Measurements on W (Im-3m) find a shear modulus of 148 GPa (drawn), a Young's modulus of 400 GPa (bcc), a C11 of 523.3 GPa (single crystal, 298 K), a C12 of 198 GPa (bcc, single crystal, 298 K) and a C44 of 151 GPa (bcc, single crystal, 298 K). Within PBEsol, W (Im-3m) is found to have an average DOS within approximately ±0.4 eV of the Fermi level of 0.470 states/eV per atom, a G_VRH of 157.1 GPa, a Young's modulus (Voigt–Reuss–Hill average) of 406.1 GPa, an elastic stiffness constant C11 of 547.8 GPa, an elastic stiffness constant C12 of 215.8 GPa and an elastic stiffness constant C44 of 151.4 GPa.
When unstrained BP (F-43m) is measured, the volume is 11.68 Å³/atom (diffraction). zinc-blende BP (F-43m) (-3% biaxial strain in the (111) plane) was studied in PBE+D3(BJ), where its mean atomic volume equals 11.1 Å³/atom.
AlN2P (P-4m2) was studied in PBEsol, where its average DOS within approximately ±0.2 eV of the Fermi level equals 0.225 states/eV per atom.
Ag2GaSc (Fm-3m) was studied in LDA, where its incompressibility equals 119 GPa.
Within PBEsol, IrNb3 (Pm-3n) is found to have an average DOS within approximately ±0.2 eV of the Fermi level of 0.654 states/eV per atom, a G_VRH of 109.0 GPa, a Young's modulus (Voigt–Reuss–Hill average) of 284.3 GPa, an elastic stiffness constant C11 of 454.6 GPa, an elastic stiffness constant C12 of 134.6 GPa and an elastic stiffness constant C44 of 84.01 GPa.
Within SevenNet-0 (machine-learned potential), CaMgO2 (R-3m) is found to have a heat of formation of -2.77 eV/atom.
Experiment gives BaF2 (Fm-3m) at ambient pressure a smallest direct gap of 11.0 eV (far-UV reflectance). Within PBE+D3(BJ), cubic BaF2 (at 8 GPa) is found to have a calculated direct gap E_g,dir of 7.341 eV.
HfNNb (P3m1) (on the lattice of HfMoN) was studied in PW91, where its average DOS within approximately ±0.2 eV of the Fermi level equals 0.247 states/eV per atom and its average v_F equals 3.604 10⁵ m/s.
Within PBE, NbRh3 (Pm-3m) is found to have a heat of formation of -0.53 eV/atom.
Within PET-OMat-S (machine-learned potential), AlBN2 (P3m1) (-0.75% uniaxial strain along [1-100]) is found to have a strain energy of 0.513 meV atom⁻¹ and a uniaxial stress (+ tensile, − compressive) of -2.556 GPa.
Experiment gives FK (Fm-3m) a shear modulus of 16.7 GPa (NaCl structure, polycrystal, 298 K, Voigt-Reuss-Hill average of single-crystal constants, from single-crystal elastic constants), a Young's modulus of 41 GPa, a C11 of 64.9 GPa (cubic, single crystal, 295 K), a C12 of 14.6 GPa (NaCl structure, single crystal, 298 K, adiabatic, ultrasonic) and a C44 of 12.8 GPa (rock salt, single crystal). Within PBE, FK (Fm-3m) is found to have a G_VRH of 16.75 GPa, a Young's modulus (Voigt–Reuss–Hill average) of 42.25 GPa, an elastic stiffness constant C11 of 60.48 GPa, an elastic stiffness constant C12 of 14.06 GPa and an elastic stiffness constant C44 of 13.43 GPa.
Ga3Pt2 (P-3m1) was studied in SCAN, where its average DOS within approximately ±0.2 eV of the Fermi level equals 0.203 states/eV per atom.
When Mg0.5Zn0.5O (alloy, P63mc) is measured, the band gap is 4.5 eV (film). ordered Mg0.5Zn0.5O (I41/amd) was studied in r²SCAN, where its calculated direct gap E_g,dir equals 3.878 eV.
C3TaW2 (P-6m2) was studied in r²SCAN, where its ρ_0λ within the basal plane equals 10.62 10⁻¹⁶ Ω m², its ρλ product along [001] equals 44.59 10⁻¹⁶ Ω m², its ν_VRH equals 0.232, its longitudinal acoustic velocity (polycrystalline average) equals 6.742 km/s, its v_t (polycrystal) equals 3.984 km/s and its θ_D^el equals 595.6 K.
Within rSCAN, YAlN2 (P3m1) (+2% biaxial strain in the (0001) plane, other dimensions held) is found to have a conduction-band effective mass of 0.25 m_e.
Within PBEsol, CsCl-type AgSc (+1% uniaxial strain along [001]) is found to have an average DOS within approximately ±0.2 eV of the Fermi level of 0.838 states/eV per atom, an average v_F of 4.442 10⁵ m/s, an intraband plasma frequency ω_p (isotropic average) of 5.013 eV, a free-carrier plasma energy in the ab plane of 4.983 eV, an unscreened plasma frequency along c of 5.072 eV and a direction-averaged resistivity scaling figure of merit (ρ_0λ) of 10.27 10⁻¹⁶ Ω m².